DFT-PBE predicts that NbTa3O10 (space group Pm) has a theoretical VBM–CBM gap of 1.99 eV.
AM05 gives Li3SbS4 (space group I-43m) a me* of 1.04 m_0.
WC predicts that simple cubic Sb (under 4.5 GPa) has a DOS near EF (about ±0.2 eV) of 0.467 states/eV per atom and an average band velocity magnitude at EF of 16.16 10⁵ m/s.
PET-MAD-S 1.6 (machine-learned potential) gives Cd5S2Se2Te (space group I-4m2) (at 1 GPa) a volume per atom of 28.0 Å³/atom.
DFT-PBE gives Fe2CoPd (space group Pmmm) a DOS near EF (about ±0.2 eV) of 1.068 states/eV per atom, an average band velocity magnitude at EF of 2.825 10⁵ m/s, a spin polarisation in the vicinity of the Fermi level of -72.25 % and a maximum site-projected spin moment of 2.837 Bohr magnetons.
DFT-PBE predicts that Ni6FeMn (space group P4/mmm) has a total magnetic moment per atom of 1.24 μB per atom.
WC predicts that tetragonal rutile VO2 (-2.4% isotropic strain within the (001) plane) has a total magnetic moment per atom of 0.33 μB per atom.
PBE+D2 gives ZnSiN2 (space group P3m1) (under 9 GPa) a theoretical VBM–CBM gap of 0.96 eV.
PET-OMat-S+D3(BJ) (machine-learned potential) predicts that Zn4MgO5 (space group I-4m2) (under 7.5 GPa) has a volume per atom of 11.5 Å³/atom.
DFT-PBE predicts that Ni3La4O8 (space group I4/mmm) (+1% isotropic strain within the (100) plane) (remark: doubtful) has a DOS near EF (about ±0.4 eV) of 0.241 states/eV per atom, a spin polarisation in the vicinity of the Fermi level of -36.88 % and a maximum site-projected spin moment of 0.618 Bohr magnetons.
PBE+D3(BJ) gives Zn2SSe (space group P-4m2) a theoretical smallest valence-to-conduction band gap at the same k-point of 1.646 eV.
DFT-r2SCAN predicts that HgRbCl3 (space group Pm-3m) (fixed KHgCl3 cell) has an average nearest-neighbor distance of 2.857 Å and a mean Rb-site bond distance (CN = 12) of 3.731 Å.
vdW-DF-cx predicts that gamma-Si3N4 has a compression modulus of 283 GPa. Experiment gives Si3N4 (Fd-3m) a bulk modulus of 317 GPa (room-temperature compression curve).
PET-OMat-S (machine-learned potential) predicts that MnRu3 (space group P4/mmm) has a volume per atom of 13.2 Å³/atom.
DFT (LDA) gives Al2SeS (space group P-6m2) a min. optical phonon freq. at Γ (imag. as negative) of 24.37 cm-1.
MACE-MPA-0 (machine-learned potential) predicts that SnRuSr2O6 (space group I4/m) (remark: not the ground state) has a volume per atom of 13.2 Å³/atom.
DFT-PBEsol gives CdZn2Mg3S3Se3 (space group P31m) (uniaxial [0001] strain of +1.2%) a me* of 0.15 m_0.
DFT-PBE predicts that Re3B (space group Cmcm) (uniaxial [010] strain of +3%) has a DOS near EF (about ±0.2 eV) of 0.550 states/eV per atom, a strain energy per atom of 13.05 meV per atom and an axial stress under uniaxial loading (tensile positive) of 11.15 GPa.
MACE-MPA-0 (machine-learned potential) gives TaSi (space group Cmmm) (remark: without LO-TO splitting) a highest optical phonon frequency at Γ of 320 cm-1.
DFT-PBE predicts that CuSnF6 (space group R-3) (-2% uniaxial strain along [0001]) has a DOS near EF (about ±0.2 eV) of 0.505 states/eV per atom, a spin polarisation in the vicinity of the Fermi level of -100 % and a maximum site-projected spin moment of 0.757 Bohr magnetons.
SevenNet-l3i5 (machine-learned potential) predicts that In5SbAs4 (space group Cm) has an enthalpy of formation of -0.20 eV/atom.
DFT (LDA) gives ScSn2 (space group I41/amd) (remark: doubtful: it includes the strain energy of another functional's geometry) an enthalpy of formation of -0.51 eV/atom.
DFT-PBE gives Co6MoW (space group P-6m2) (under 20 GPa) a theoretical VBM–CBM gap of 0.00 eV.
DFT-PBEsol gives Zr2Hf2N3 (space group R3m) a length of lattice vector a of 3.185 Å, a unit cell dimension c of 31.60 Å, a ρ_calc of 10.44 g/cc and an average nearest-neighbor distance of 2.242 Å.